Formula & Space group & Case & Theory & Remark & Result & experiment \\
\hline
Zr$_2$Si$_4$CGe$_5$ & P3m1 & - & revPBE & doubtful: it includes the strain energy of another functional's geometry & E$_f$ 0.3 eV atom⁻¹ & - \\
O3-NaScO$_2$ & - & - & r²SCAN+rVV10 & - & V/N 12 Å3/atom & volume = 11.77 Å³/atom (diffraction) \\
Ag$_5$BiS$_4$ & Cmc2$_1$ & - & PBEsol & - & calculated lowest direct bandgap 0.489 eV & - \\
α-AgF2 & Pbca & +1% biaxial strain in the (001) plane & r²SCAN+D3(BJ) & - & d$_{max}$ from Ag to its first coordination shell 2.099 Å; strain perpendicular to the (001) plane -1.346 % & - \\